rock-salt GaAs (Fm-3m) by HSE06 -> electronic density of states near the Fermi level (within about 0.2 eV) 0.486 states/eV per atom, mean magnitude of the group velocity on the Fermi surface 9.847 10⁵ m/s
BaMg2P2O8 (P-3) by mBEEF -> formation energy per atom -3.08 eV per atom
Zn₃La₂Sr (P4/mmm, tetragonal) by r2SCAN -> formation energy per atom -0.28 eV per atom
BeCaAsH (P3m1, trigonal) by r2SCAN -> theoretical density 3.550 g/cc, average nearest-neighbor distance 1.877 Å, lattice parameter a 3.876 Å, unit-cell edge length c 4.495 Å, mean Ca-site bond distance (CN = 3) 2.283 Å
ZnBeSi₂Sb₄ (I-4, tetragonal) by HSE06 -> me* 0.35 m_e
MgSiPBi (I2₁2₁2₁, orthorhombic) by r2SCAN -> formation energy per atom -0.14 eV per atom
InAl5Sb6 (P3m1), on the lattice of InGa5Sb6 by PBEsol (remark: without LO-TO splitting) -> ω_max(Γ) 328 cm^-1
Ga3AsBi2 (I-4m2), on the lattice of Ga3AsSb2 by r2SCAN -> electronic density of states near the Fermi level (within about 0.2 eV) 0.021 states/eV per atom
Nb₃Zr₄ (I4/mmm, tetragonal), in the Ta₄Nb₃ lattice by PBEsol -> electronic density of states near the Fermi level (within about 0.2 eV) 1.616 states/eV per atom
Sn₂Fe (Fmmm, orthorhombic) by v2-sregTM -> total magnetic moment per atom 0.00 Bohr magnetons per atom
NbTa₂CN₂ (Pm, monoclinic) by HSE06 -> bulk modulus B0 311 GPa
Sr₂BN₂Br (R-3m, rhombohedral) by LDA -> computed minimum direct band gap 2.661 eV
In5P2AsSb2 (R3m) by r2SCAN (remark: without LO-TO splitting) -> ω_max(Γ) 312 cm^-1
tetragonal TiPbO₃ (P4mm, tetragonal) by r2SCAN -> atomic volume 13.2 Å³/atom [experiment: volume 12.68 Å³/atom (298 K, diffraction)]
A15 PdV₃ by PET-OMAD-S (machine-learned potential) -> bulk modulus B0 208 GPa
Cu2MgSnSe4 (I-42m) by PBEsol -> computed bandgap 0.00 eV
AuK₃CsCl₃ (Pm-3m, cubic), ε_biax = -3% in the (111) plane by SCAN+rVV10 -> elastic strain energy 4.250 meV atom⁻¹, mean in-plane stress σ∥ (positive = tensile) -0.620 GPa
Sr₂N₂Cl (C2/c, monoclinic), ε_biax = -3% in the (001) plane by PBEsol -> lowest optical phonon frequency at Γ (imaginary shown as negative) 88.85 cm^-1
ZrTi₄N₄ (I4/m, tetragonal), in the Hf₄ZrN₄ lattice by TM -> electronic density of states near the Fermi level (within about 0.2 eV) 0.562 states/eV per atom
Ta2CoAl3 (R-3m) by EAM (force field) (remark: doubtful: it relaxed to a cell whose proportions differ from the given one's by over 8%) -> bulk modulus B0 126 GPa
TiNb2Mo3 (Cmm2), +3.6% biaxial strain in the (100) plane by r2SCAN -> lattice parameter a 3.107 Å, unit cell dimension b 4.704 Å, unit-cell edge length c 14.16 Å, theoretical density 8.370 g/cc, average nearest-neighbor distance 2.745 Å, shortest Mo–neighbor distance in the first coordination shell 2.701 Å
Co₅Nb (P-62m, hexagonal) by LDA (VWN) -> total magnetic moment per atom 0.60 Bohr magnetons per atom
PdAuSb (F-43m, cubic) by PBEsol -> electronic density of states near the Fermi level (within about 0.2 eV) 0.458 states/eV per atom, mean magnitude of the group velocity on the Fermi surface 8.082 10⁵ m/s
Ba2AuCuP2 (P-6m2) by PBEsol (remark: without LO-TO splitting) -> ω_max(Γ) 249 cm^-1
CuAuK₂Se₂ (C2/m, monoclinic) by PET-OMat-S+D3(BJ) (machine-learned potential) -> formation energy per atom -0.65 eV per atom
Ga₄Se₃S₅ (P1, triclinic), ε_biax = +1.2% in the (001) plane by PBEsol -> lowest optical phonon frequency at Γ (imaginary shown as negative) 50.32 cm^-1
Al₃CuNi₂ (Cmmm, orthorhombic), at p = 20 GPa by PBEsol -> lowest optical phonon frequency at Γ (imaginary shown as negative) 99.29 cm^-1
AuCs₂Cl (R-3m, rhombohedral) by B1WC -> computed minimum direct band gap 4.025 eV
Ir₂NiTa (I-4m2, tetragonal) by HSE06 -> atomic volume 14.0 Å³/atom
AlGa₃AsP₃ (Pm, monoclinic) by r2SCAN -> formation energy per atom -0.55 eV per atom
Sn₅C₂Si₃ (R3m, rhombohedral) by r2SCAN -> atomic volume 23.2 Å³/atom
Sr₂CAs₂ClBr (Cm, monoclinic) by mTASK -> computed bandgap 2.06 eV